crystal  symmetry  system  method  remark  result  observed
ordered InAs₀.₅P₀.₅  P4̄m2  carriers: electrons  DFT-HSE06  -  smallest principal electron effective mass (HSE06) 0.05 m₀; HSE06 electron effective mass along the heaviest direction 0.06 m₀; assured electron density-of-states effective mass (HSE06) 0.05 m₀; HSE06 Fermi surface complexity factor for electrons 0.9; assured electron Fermi-surface complexity factor Nv*K* at the HSE06 level 0.9; minimum same-k energy spacing from the lowest conduction band to the next near the conduction band minimum in HSE06 1.34 eV  -
Sr2TaNb4O9  P4/mmm  -  DFT-r2SCAN  -  surface energy for the energetically favored orientation and termination 0.88 J m-2; work function Φ for the most stable facet and termination 3.16 eV  -
Ca₃CdSe₄  P4̄3m  -  r2SCAN+rVV10  -  shear modulus G 6 GPa; Young modulus 17 GPa  -
Mg₂VN₃  Cmc2₁  -  DFT-r2SCAN  -  net spin moment 0.00 μB/atom  -
InAl₅₃N₅₄  R3  -  DFT-r2SCAN  -  ΔEf -1.60 eV per atom  -
Ga2SnO4  Ama2  -  DFT-r2SCAN  -  net spin moment 0.00 μB/atom  -
FeGe₂(110)  I4/mcm  -  DFT-r2SCAN  -  O adsorption energy (r2SCAN) 0.018 eV  -
KCuZrS₃  Cmcm  -  r2SCAN+rVV10  -  shear modulus G 31 GPa; Young modulus 76 GPa  -
Dy₂Sc₃S₆  C2/m  -  DFT-r2SCAN  -  shear modulus G 55 GPa; Young modulus 135 GPa  -
InPS₄  I4̄  -  evGW0  -  computed energy gap 4.07 eV  band gap = 3.44 eV
HfTa2Te6  C2/m  (20-1) surface  r2SCAN+rVV10  -  surface energy 0.19 J m-2  -
ScTi₂PN  Cmcm  -  DFT-r2SCAN  -  ρ 4.56 g/cm³; cohesive energy 5.79 eV per atom; N(EF) 0.419 per eV per atom  -
InSb-IV(001)  Cmcm  -  RPBE  relaxed again to a c axis 6% longer than its try's  RPBE ΔE_ads(*H) 0.50 eV; energy of adsorption of OH (GGA-RPBE) 0.36 eV; RPBE adsorption energy of H relative to that of OH 0.14 eV  -
Li₂FeAlO₄  C222₁  -  r2SCAN+U  -  bulk elastic modulus 92 GPa  -
BaSi₂O₂N₂  Pbcn  -  r2SCAN+U ΔSCF, scaled to measurement  -  predicted lowest Ce³⁺ 4f → 5d excitation energy 3.28 eV  -
YIr2Si2  I4/mmm  -  r2SCAN with the RPA's correction  -  mean energy of a vacancy set including the random-phase approximation correction 2.11 eV  -
MoTe  P63/m  -  r2SCAN+rVV10  -  elongation ratio of the Wulff shape 6.81; Wulff shape flatness 1; average surface energy γ_avg of the Wulff particle 0.243 J m-2; ΔEf (5 nm particle) -0.166 eV per atom; Wulff shape sphericity Ψ 0.67  -
Hg₂CdTe₂S  Imm2  -  DFT-HSE06  -  computed energy gap 0.42 eV  -
KNa₂BN₂  I4/mmm  -  DFT-r2SCAN  -  electronic contribution to the dielectric constant from r2SCAN 3.01  -
KYMnWO₆  P2₁  -  r2SCAN+U  -  net spin moment 0.00 μB/atom  -
chalcopyrite BeSnAs₂  -  -  DFT-r2SCAN  -  V/N 22.2 Å³ per atom  -
NbSi15B8P8  C2  (100) surface  DFT-r2SCAN  -  surface energy 1.52 J m-2  -
Na₄Ni₅O₁₀  P1̄  -  r2SCAN+U  -  V/N 10.2 Å³ per atom  -
BiCuOSe  P4/nmm  -  DFT-r2SCAN  -  V/N 17.3 Å³ per atom  -
zinc-blende GeC  -  -  DFT-r2SCAN  -  ΔEf 0.39 eV per atom  -
AgCu₂SbS₄  I4̄2m  -  the study of doping limits (r2SCAN, against HSE06's band edges)  -  depth of the n-type pinning level below the bottom of the conduction band 0.029 eV; lowest Fermi level attainable by p-type doping, referenced to the VBM -0.72 eV  -
Zr₆O(202̄1)  P3̄1m  -  DFT-r2SCAN  -  E_vac − EF 3.25 eV  -
W₂Si(100)  Fddd  -  DFT-r2SCAN  -  surface energy 2.73 J m-2  -
orthorhombic SrCuO₂  -  -  DFT-r2SCAN  -  max. atomic moment 0.50 μ_B; spontaneous magnetization 0.00 T; energy gain of the FM state over the most stable alternative spin configuration -87 meV per magnetic atom  -
LaLu₇Bi₈O₃₂  I4  -  B3LYP  -  ΔEf -2.05 eV per atom  -
TbAlGe₂O₇  P2₁/c  -  r2SCAN+rVV10  -  elongation ratio of the Wulff shape 1.08; Wulff shape flatness 1.25; dominant facet family's share of the equilibrium crystal shape (ECS) area 24 %; average surface energy γ_avg of the Wulff particle 1.34 J m-2; ΔEf (5 nm particle) -2.603 eV per atom; Wulff shape sphericity Ψ 0.91  -
ErPdIn  P6̄2m  -  DFT-r2SCAN  4f moments left out  net spin moment 0.00 μB/atom  -